Simulation summary

barium aluminum tantalate (space group P4/mmm) by PBEsol (remark: without LO-TO splitting) → top optical phonon 707 cm⁻¹
lanthanum yttrium oxide (space group P3m1), uniaxially strained by +1% along [11-20] by PBEsol (remark: without LO-TO splitting) → top optical phonon 493 cm⁻¹
sodium bismuth zirconium oxide (NaBiZr2O6) (space group R3), +2% biaxial strain in (10-10), no Poisson relaxation by PBEsol (remark: without LO-TO splitting) → top optical phonon 742 cm⁻¹
InGaS2 (space group P4/mmm) by RPBE (remark: without LO-TO splitting) → top optical phonon 222 cm⁻¹
cobalt platinum silicide (Co2PtSi6) (space group I4/mmm) by SevenNet-0 (machine-learned potential) (remark: without LO-TO splitting) → top optical phonon 386 cm⁻¹
zincblende aluminum nitride, biaxially strained by -1% in the (111) plane by MEAM (force field) (remark: without LO-TO splitting) → top optical phonon 823 cm⁻¹ [observed: AlN (F-43m): highest zone-centre phonon 646 cm⁻¹ (film, infrared spectroscopic ellipsometry)]
hexagonal indium nitride by PBEsol (remark: without LO-TO splitting) → top optical phonon 562 cm⁻¹ [observed: InN (F-43m): highest zone-centre phonon 457 cm⁻¹ (film, Raman scattering)]
beta-Ge3N4 (space group P63/m), -0.75% biaxial strain in the (0001) plane by PBEsol (remark: without LO-TO splitting) → top optical phonon 902 cm⁻¹ [observed: unstrained Ge3N4 (Fd-3m): highest zone-centre phonon 854 cm⁻¹ (polycrystal, Raman)]
L12 LuAl3 (space group Pm-3m) by PBEsol (remark: without LO-TO splitting) → top optical phonon 287 cm⁻¹
NiCuAl2 intermetallic (space group P4/mmm) by PBE (remark: without LO-TO splitting) → top optical phonon 337 cm⁻¹
HZO (space group P-4m2), biaxially strained by +4.5% in the (001) plane by PBEsol (remark: without LO-TO splitting) → top optical phonon 624 cm⁻¹
NaCl-type yttrium arsenide, uniaxially strained by -2.25% along [001] by rSCAN (remark: without LO-TO splitting) → top optical phonon 207 cm⁻¹
Au2Pb (space group Fd-3m) by LDA (remark: without LO-TO splitting) → top optical phonon 209 cm⁻¹
hafnium nitride (space group Fm-3m), lattice parameters set to TiN values by PBE (remark: without LO-TO splitting) → top optical phonon 691 cm⁻¹
tin carbide (SnC7) (space group Cm) by GFN1-xTB (tight binding) (remark: doubtful: it relaxed to a cell whose proportions differ from the given one's by over 8%; without LO-TO splitting) → top optical phonon 1385 cm⁻¹
RePdAgIn intermetallic (space group F-43m) by revPBE (remark: without LO-TO splitting) → top optical phonon 158 cm⁻¹
lead zinc telluride (PbZnTe2) (space group R-3m) by MACE-MPA-0 (machine-learned potential) (remark: without LO-TO splitting) → top optical phonon 112 cm⁻¹
Cd3ZnSe4 (space group Pm), at 8 GPa by Stillinger-Weber (force field) (remark: without LO-TO splitting) → top optical phonon 342 cm⁻¹
Al3P2Sb (space group P3m1) by PBE (remark: without LO-TO splitting) → top optical phonon 424 cm⁻¹
Hg2SSe (space group Cm) by MACE-MPA-0 (machine-learned potential) (remark: without LO-TO splitting) → top optical phonon 244 cm⁻¹
molybdenum iron phosphide (MoFeP2) (space group P-3m1) by MACE-MPA-0 (machine-learned potential) (remark: without LO-TO splitting) → top optical phonon 358 cm⁻¹
cerium hexaboride (space group Pm-3m) by PBEsol (remark: without LO-TO splitting) → top optical phonon 1343 cm⁻¹ [observed: highest zone-centre phonon 1271 cm⁻¹ (single crystal, 300 K, Raman scattering)]
rock-salt TiC (space group Fm-3m), at 4 GPa by PET-OMat-S (machine-learned potential) (remark: without LO-TO splitting) → top optical phonon 485 cm⁻¹
2H-tungsten diselenide, uniaxially strained by -0.8% along [1-100] by PBE+D3(BJ) (remark: without LO-TO splitting) → top optical phonon 308 cm⁻¹ [observed: unstrained WSe2 (P63/mmc): highest zone-centre phonon 310 cm⁻¹ (resonant Raman scattering)]
rutile (titanium dioxide), [110]–[001] shear strain: +3.6% by rigid-ion Morse (force field) (remark: without LO-TO splitting) → top optical phonon 885 cm⁻¹ [observed: unstrained TiO2 (rutile, P42/mnm): highest zone-centre phonon 826 cm⁻¹ (single crystal, B2g mode)]
scandium yttrium gallium nitride (ScYGaN3) (space group C2/c) by PBE (remark: without LO-TO splitting) → top optical phonon 614 cm⁻¹
Ta3Mo intermetallic (space group P4/mmm), biaxially strained by -1.5% in the (001) plane by EAM (force field) (remark: without LO-TO splitting) → top optical phonon 205 cm⁻¹
HgBe3S2Se2 (space group Pmm2) by PET-MAD-S 1.6+D3(BJ) (machine-learned potential) (remark: without LO-TO splitting) → top optical phonon 609 cm⁻¹
lead tin telluride (Pb6SnTe7) (space group R-3) by PBE (remark: without LO-TO splitting) → top optical phonon 96 cm⁻¹
trigonal tellurium (space group P3_221), uniaxially strained by -3% along [1-100] by PBE+D3(BJ) (remark: without LO-TO splitting) → top optical phonon 127 cm⁻¹ [observed: unstrained Te (trigonal, P3121): highest zone-centre phonon 140 cm⁻¹ (300 K, Raman scattering)]
barium iron hafnium oxide (BaFe2HfO6) (space group R32) by PET-OMat-S (machine-learned potential) (remark: not the ground state; without LO-TO splitting) → top optical phonon 687 cm⁻¹
tetragonal silicon disulfide, +1.6% biaxial strain in (001), no Poisson relaxation by revPBE+D3(BJ) (remark: doubtful: it relaxed to a cell whose proportions differ from the given one's by over 8%; without LO-TO splitting) → top optical phonon 547 cm⁻¹ [observed: unstrained SiS2 (bulk chain structure of edge-sharing tetrahedra, Ibam): highest zone-centre phonon 630 cm⁻¹ (Raman)]